Mo-Rh-Pd compound Mo6RhPd (Pm-3, No. 200) by DFT (r2SCAN) -> E_f 0.07 eV/atom
Zr3Ni2Si3Ge (Cm, No. 8) by DFT (r2SCAN) -> E_f -0.84 eV/atom
C4H11NO2S (Pmn21, No. 31), strained +1.12% in shear between [100] and [001] by CHGNet 0.3.0+D3(BJ) (machine-learned potential) -> energy relative to the unstrained structure 0.035 meV/atom, shear component of the stress tensor 0.129 GPa
Fe-Al compound Fe3Al5 (P4/mmm, No. 123) by DFT (r2SCAN) (remark: doubtful: the average over energy may be far from the value at the Fermi level itself, and can even change the other way) -> electronic density of states near the Fermi level (within about 0.2 eV) 0.538 states/eV per atom
Mg2Cd4Se2S3Te (Cm, No. 8) by hybrid DFT (HSE06) -> shortest center-to-vertex distance in the Se coordination polyhedron 2.582 Å, maximum first-shell Se–neighbour separation r_max 2.674 Å
gamma-Ge3N4 (Fd-3m), -1.6% biaxial strain in the (110) plane by r²SCAN50 -> threshold energy for strong absorption (10 per micrometer) 7.667 eV, R(589 nm) 13.08 %, index of refraction n for 589 nm light 2.133, extinction coefficient κ (λ = 589 nm) 0.000, index of refraction n for 193 nm light 2.433, extinction coefficient κ (λ = 193 nm) 0.001 [expt.: unstrained Ge3N4 (Fd-3m): refractive index = 2.4 (Brillouin scattering combined with laser ultrasonics)]
hexagonal WC (P-6m2, No. 187) by MS-PBEl -> electronic density of states near the Fermi level (within about 0.2 eV) 0.141 states/eV per atom
Rh4NiAg5 (P3m1) by DFT (r2SCAN) (remark: doubtful) -> net spin moment 0.16 μB per atom
Ti-Pd compound Ti5Pd (P4/mmm, No. 123), +1.6% uniaxial deformation along [001], cell otherwise fixed by DFT (LDA) -> electronic density of states near the Fermi level (within about 0.2 eV) 1.303 states/eV per atom
C13H6Cl2N3O2 (P21/c, No. 14), (001) biaxial strain, ε∥ = -4.5%, ε⊥ = 0 by HSE06+D3 -> calculated smallest direct gap 1.273 eV
LaFeC2 (lanthanum iron carbide) (Cc, No. 9), using the CeFeC2 cell parameters by DFT-PBEsol -> net spin moment 0.17 μB per atom
Sc-Ti-Mn compound ScTiMn4 (P4/mmm, No. 123) by DFT-PBEsol -> electronic density of states near the Fermi level (within about 0.2 eV) 1.036 states/eV per atom, DOS spin polarization near EF 15.20 %, largest atomic spin magnetic moment 0.946 μ_B
Ti-Rh-In compound TiRh4In3 (I4/mmm, No. 139) by DFT (r2SCAN) -> electronic density of states near the Fermi level (within about 0.2 eV) 0.427 states/eV per atom
VTaMnGe (vanadium tantalum manganese germanide) (F-43m, No. 216) by MACE-MPA-0 (machine-learned potential) -> wavenumber of the lowest-lying optical phonon at the Brillouin zone centre (negative if imaginary) 127.2 1/cm
BN (P-6m2, No. 187), +1% uniaxial deformation along [1-100] by HLE16 (remark: doubtful) -> average electron effective mass 1.43 mₑ
Mg-Ru-Ag compound Mg4RuAg3 (P4/mmm, No. 123) by DFT-PBEsol -> E_f -0.12 eV/atom
Cr-Co-Ir compound Cr2Co3Ir3 (Fmmm, No. 69), +1.5% uniaxial deformation along [100] by SOGGA (remark: doubtful) -> electronic density of states near the Fermi level (within about 0.2 eV) 1.001 states/eV per atom, DOS spin polarization near EF 27.84 %, largest atomic spin magnetic moment 1.608 μ_B
Cu3AsSe4 (P-43m) by vdW-DF-C09 (remark: without LO-TO splitting) -> highest-frequency Γ mode without LO–TO splitting 226 1/cm
Fe2Co9Cu (P4/mmm) by DFT-PBEsol -> DOS spin polarization near EF -61.89 %, largest atomic spin magnetic moment 2.519 μ_B
Y2NiPdAs2 (yttrium nickel palladium arsenide) (Pmc21, No. 26) by DFT-PBEsol -> electronic density of states near the Fermi level (within about 0.4 eV) 0.381 states/eV per atom
Ni-Ag-Sn compound Ni3Ag3Sn2 (P4mm, No. 99), biaxial ε∥ = -3.6%, (001) plane by DFT (r2SCAN) -> electronic density of states near the Fermi level (within about 0.2 eV) 0.574 states/eV per atom, average in-plane stress (σxx + σyy)/2 (tensile > 0) -1.521 GPa
MgMnSe2 (P-4m2) by TPSSh -> calculated energy gap 2.06 eV
LaIr2SnSi (lanthanum iridium tin silicide) (I4mm, No. 107) by DFT-PBEsol -> elastic tensor component C33 184.1 GPa, elastic tensor component C44 89.17 GPa, Hill-averaged Poisson ratio 0.254, polycrystalline longitudinal sound velocity 4.632 km s⁻¹, polycrystalline transverse sound velocity 2.661 km s⁻¹, Debye temperature from elastic constants 327.8 K
FrRb2NbTe4 (I-42m) by hybrid DFT (HSE06) -> theoretical density 4.412 g/cm3, average distance from each atom to its closest neighbor 3.026 Å, lattice parameter a 8.918 Å, c-axis length 9.440 Å, average Nb-site bond length (4 nearest neighbors) 2.615 Å
CN6O (Pnma) by r²SCANh -> calculated energy gap 4.69 eV
TlGaSSe (P63mc, No. 186), +3.6% uniaxial deformation along [11-20] by HSE06+D3 -> lattice parameter a 3.828 Å, c-axis length 16.40 Å, theoretical density 6.009 g/cm3, average distance from each atom to its closest neighbor 2.509 Å, shortest center-to-vertex distance in the Ga coordination polyhedron 2.381 Å, maximum first-shell Ga–neighbour separation r_max 2.621 Å
V2Sn3SSe9 (P3m1, No. 156), using the Ta2Sn3SSe9 cell parameters by DFT-PBEsol -> calculated energy gap 0.00 eV
PdCu4 (P42/m) by PET-MAD-S 1.6 (machine-learned potential) -> volume per atom 12.2 A^3/atom [expt.: volume = 12.44 Å³/atom (diffraction)]
In2GaAlN4 (indium gallium aluminum nitride) (Amm2, No. 38), +1% uniaxial deformation along [100], cell otherwise fixed by GFN1-xTB (tight binding) -> energy relative to the unstrained structure 0.688 meV/atom, σ_uniaxial (tensile > 0) 1.486 GPa
LaPtSbO6 (P312) by hybrid DFT (HSE06) -> lattice parameter a 5.260 Å, c-axis length 5.201 Å, theoretical density 7.352 g/cm3, average distance from each atom to its closest neighbor 2.044 Å
CuAgZnBr4 (copper silver zinc bromide) (P1, No. 1), P1 ordered phase, 67% dissimilar pairs by DFT (r2SCAN) -> average electron effective mass 0.28 mₑ
Mg3BeZn2S6 (magnesium beryllium zinc sulfide) (Cm, No. 8) by DFT-PBEsol -> volume per atom 19.9 A^3/atom